Simulation summary

rutile-type PdF2 (P42/mnm) (transition: Néel) was studied in r²SCAN fit to orders, where its Curie-Weiss temperature by the fit to orders equals -589 K, its magnon bandwidth by the fit to orders equals 125 meV and its magnon speed by the fit to orders equals 45.6 km/s.
Within r²SCAN+U+rVV10 fit to orders, chromium(III) oxide chloride (Pmmn) (transition: Curie) is found to have a Curie-Weiss temperature by the fit to orders of 127 K and a magnon bandwidth by the fit to orders of 37 meV. In the lab, it shows a Curie-Weiss temperature of 19.2 K (from the magnetic susceptibility, on a single crystal).